Simulation summary

zinc-blende Si0.5Sn0.5
functional: PBE
polycrystalline Poisson's ratio ν (Hill average): 0.225
theoretical Vickers hardness (Hv, empirical model): 5.626 GPa
polycrystalline P-wave velocity: 4.907 km s⁻¹
transverse elastic wave velocity in the polycrystal: 2.921 km s⁻¹
θD from elastic constants: 317.4 K

trigonal In2BAlAs4 [P3m1]
functional: PET-OMat-S (machine-learned potential)
mean atomic volume: 24.1 A^3/atom

rhombohedral In2Ga2Sb3P [R3m], +2% biaxial strain in the (0001) plane
functional: PBE
Fermi-level density of states: 0.112 states/eV per atom
energy difference ΔE with respect to the unstrained lattice: 6.247 meV per atom
average in-plane normal stress (+ tensile, − compressive): 1.619 GPa

tetragonal LuTaO4 [P-4m2]
functional: PET-OMAD-S (machine-learned potential)
mean atomic volume: 11.1 A^3/atom
expt.: LuTaO4 (P2/c): volume = 11.92 Å³/atom (diffraction)

ScInAlN3 [P3m1], P3m1 order with 17% unlike pairs
functional: r2SCAN
relative energy vs. the P-3m1 ordering with 33% heteroatomic pairs: -8.409 meV per atom

cubic Cs2NaAlCl6 [Fm-3m]
functional: PBE+D3(BJ)
mean atomic volume: 27.0 A^3/atom

rhombohedral AgTaO3 [R-3c]
functional: PBE
calculated bandgap energy: 1.69 eV

BaS [P63/mmc], +0.8% uniaxial strain along [1-100]
functional: PBEsol
avg. transverse strain εT: -0.229 %

cubic HScO2 [Pa-3], on the lattice of HInO2
functional: PBE
remark: doubtful
me*: 1.18 m_e

KRbH2 [P4/mmm]
functional: PET-OMat-S (machine-learned potential)
bulk modulus B0: 14 GPa

tetragonal NaAlGa [P4/nmm]
functional: PBE
remark: doubtful
density of states within about 0.2 eV of the Fermi energy: 0.378 states/eV per atom

CuPt-type In0.5Ga0.5As, +2.4% biaxial strain in the (0001) plane, other dimensions held
functional: PET-OMat-S (machine-learned potential)
softest optical mode frequency at q = 0 (negative if unstable): 46.72 cm-1

tetragonal Sr2TiHfO6 [I4/m]
functional: PBE
remark: doubtful: it includes the strain energy of another functional's geometry
heat of formation: -3.20 eV per atom

C [Fd-3m], +1% biaxial strain in the (110) plane
functional: GFN1-xTB (tight binding)
softest optical mode frequency at q = 0 (negative if unstable): 1285 cm-1

rhombohedral Cd2GeSiO6 [R3], +2.4% uniaxial strain along [0001]
functional: r2SCAN+rVV10
calculated bandgap energy: 2.57 eV

rhombohedral Mg6TeSO12 [R-3]
functional: r2SCAN
mean atomic volume: 10.3 A^3/atom

Au3In [P-3m1]
functional: PBEsol
density ρ: 15.84 g/cm3
mean nearest-neighbour distance: 2.821 Å
lattice constant a: 3.133 Å
c lattice constant: 8.702 Å
mean distance d_avg of the 12 nearest atoms from the Au site: 2.978 Å

orthorhombic ordered Sn0.375Si0.625 [Amm2]
functional: PBEsol
remark: without LO-TO splitting
ω_max(Γ): 434 cm-1

orthorhombic Ba4Mg3Fe2As6 [Cmcm]
functional: PBE
lattice constant a: 4.531 Å
unit-cell parameter b: 20.07 Å
c lattice constant: 17.45 Å

MnP-type PdGe
functional: PBE
mean atomic volume: 16.6 A^3/atom
expt.: volume = 15.75 Å³/atom (diffraction)

HfSn3S8, nanosheet
functional: LDA
E_vac − E_CBM: 6.14 eV

tetragonal CePd2Ga2 [P4/nmm]
functional: PBEsol
spin polarisation in the vicinity of the Fermi level: 46.74 %
maximum local spin moment: 0.572 μ_B

monoclinic TiPtS4 [P2/m], at 6 GPa
functional: TPSS
mean atomic volume: 17.2 A^3/atom

Mo3ReS6Se2 [P3m1], +1.5% biaxial strain in the (0001) plane
functional: PBE+D3(BJ)
density of states within about 0.4 eV of the Fermi energy: 0.283 states/eV per atom
energy difference ΔE with respect to the unstrained lattice: 5.118 meV per atom
average in-plane normal stress (+ tensile, − compressive): 3.125 GPa